Simulation summary

Mn3NiPd2As3 (space group Amm2) | r²SCAN | density ρ: 8.00 g/cm3 | E_coh: 3.88 eV atom⁻¹ | N(EF): 0.321 per eV per atom
Mn2TaAs2F3 (space group C2) | a study of an altermagnet's splitting in HSE06 (with r2SCAN+rVV10's k-mesh correction) (remark: from a coarse k-mesh) | average altermagnetic spin splitting (HSE06): 0.020 eV
trigonal TiLi2Se2 (space group P-3m1, no. 164) | r²SCAN | magnetic moment: 0.0 μ_B/atom
trigonal CsVS2O8 (space group P-3, no. 147) | r2SCAN+U | G-modulus: 23 GPa | Young's modulus of elasticity: 55 GPa
trigonal GeTc2O6 (space group P-31m, no. 162) | r²SCAN | average volume per atom: 10 A^3/atom
tetragonal BeBaAsH (space group P4/nmm, no. 129) | r²SCAN | ΔEf: -0.7 eV atom⁻¹
Cu(IO3)(OH) (space group Pnma) | r²SCAN | magnetic moment: 0.0 μ_B/atom
monoclinic MoP2O7 (space group P2_1, no. 4) | r2SCAN+U | average volume per atom: 14 A^3/atom [lab value: MoP2O7 (Pa-3): volume = 12.53 Å³/atom (diffraction)]
orthorhombic KCsTeI4 (space group Pmmm, no. 47) | r²SCAN | density ρ: 3.83 g/cm3 | E_hull (compound itself excluded from the hull): 52 meV atom⁻¹ | E_coh: 2.31 eV atom⁻¹
rhombohedral TcMoLi2O6 (space group R3, no. 146) | r2SCAN+U | average volume per atom: 10 A^3/atom
orthorhombic PtNiTi2 (space group Pmm2, no. 25) | r²SCAN (remark: the magnetic order is undecided) | magnetic moment: 0.0 μ_B/atom
Ba2BiTaO6 (space group R-3) | r²SCAN | r2SCAN high-frequency relative permittivity: 5.14